When Pt2Si (I4/mmm) is measured, the resistivity is 35.2 μΩ cm (film, 295 K, four-point probe).
Q: What does PBEsol give for α-diplatinum silicide (+1.12% shear, axes [100] and [001]) (remark: doubtful: the differences between the cells may be largely numerical noise or rounding)?
A: The electrical resistivity at 300 K is 4.2 micro-ohm cm.

Experimentally, CaO (Fm-3m) has a shear modulus of 76.1 GPa (lime, polycrystal, 298 K, 98% dense, ultrasonic interferometry), a Young's modulus of 200 GPa (ceramic), a C11 of 226 GPa, a C12 of 59 GPa (NaCl type, single crystal, 298 K, adiabatic), a C44 of 81 GPa (NaCl type, single crystal, 298 K) and a Poisson's ratio of 0.223 (rock salt, 273 K, Hill average of single-crystal constants, ultrasonic pulse).
Q: What does PBEsol give for rock-salt CaO [Fm-3m]?
A: The Hill shear modulus is 80.07 GPa, the E_Hill is 195.2 GPa, the C11 is 229.9 GPa, the C12 is 58.66 GPa, the C44 is 76.57 GPa and the Voigt-Reuss-Hill Poisson ratio ν_VRH is 0.219.